Simulation summary

Crystal, Space group, Case, experiment, Theory, Remark, Highest zone-center phonon frequency [cm⁻¹]
Cs2InScS4, P-3m1, on the lattice of Rb2InScS4, -, DFT-r2SCAN, without LO-TO splitting, 353
CsAuZnSe2, Cmme, +2.25% shear strain between [001] and [100], -, DFT-r2SCAN, without LO-TO splitting, 227
ordered Hf0.5Ti0.5Ru, No. 225, "under biaxial strain of +2.4% in the (001) plane, other dimensions fixed", -, DFT-HSE06, without LO-TO splitting, 226
K2SCl6, No. 12, -, -, HISS, without LO-TO splitting, 350
SnCuLa3Se7, No. 173, -4.5% uniaxial strain parallel to [11-20], -, DFT-r2SCAN, without LO-TO splitting, 246
Nb2S, No. 129, "uniaxial [110] strain of +3%, laterally clamped", -, HSE06+D3(BJ), without LO-TO splitting, 337
RuNb2Ti2, No. 139, -, -, DFT-HSE06, without LO-TO splitting, 336
ordered In0.75Ga0.25Sb, No. 215, -, -, BEEF-vdW, without LO-TO splitting, 177
SnCl3, No. 12, -, -, DFT (LDA), without LO-TO splitting, 369
ordered In0.75Al0.25P0.75As0.25, No. 38, (010)-plane biaxial strain: -1.2%, -, DFT-PBEsol, without LO-TO splitting, 402
SnCdAg2Se2Te2, No. 42, -, -, DFT-r2SCAN, without LO-TO splitting, 206
Au3Na2KP2, No. 166, +3% [1-100]/[0001] shear strain, -, PET-MAD-S 1.6 (machine-learned potential), without LO-TO splitting, 341
KO3, No. 4, -, -, DFT-r2SCAN, "doubtful: differences from other cells or methods may come from unequal k-meshes, smearings or other settings; without LO-TO splitting", 1083
SnSc3, No. 194, at the lattice parameters of Ti3Sn, -, DFT-r2SCAN, without LO-TO splitting, 324
ordered Mg0.2Zn0.8S, No. 82, -, -, DFT-r2SCAN, without LO-TO splitting, 363
D022 Al3Nb, -, (110)-plane biaxial strain: -0.8%, -, optB88-vdW, without LO-TO splitting, 347
Sr2IrAgC, P4/mmm, -, -, MACE-MPA-0 (machine-learned potential), without LO-TO splitting, 635
RbMgCl3, Pm-3m, -, -, r²SCAN+D4, without LO-TO splitting, 276
Y4In3GaSe2, Pm, -, -, DFT-r2SCAN, without LO-TO splitting, 229
Ni2Co2Ru, No. 166, "under biaxial strain of +1.6% in the (0001) plane, other dimensions fixed", -, DFT-PBEsol, without LO-TO splitting, 281
PbCsCO3F, No. 187, (0001)-plane biaxial strain: +1.5%, unstrained PbCsCO3F (P-6m2): highest zone-centre phonon = 1407 cm⁻¹ (vibrational spectroscopy), PBEsol+SOC, without LO-TO splitting, 1398
HfPt2Ga, P63/mmc, +0.75% biaxial strain in the (11-20) plane, -, DFT-r2SCAN, without LO-TO splitting, 224
Ga2NiHf6, No. 189, -, -, DFT-r2SCAN, without LO-TO splitting, 222
AuCs3Br2, No. 139, at the lattice parameters of Cs3AuI2, -, DFT-PBEsol, without LO-TO splitting, 64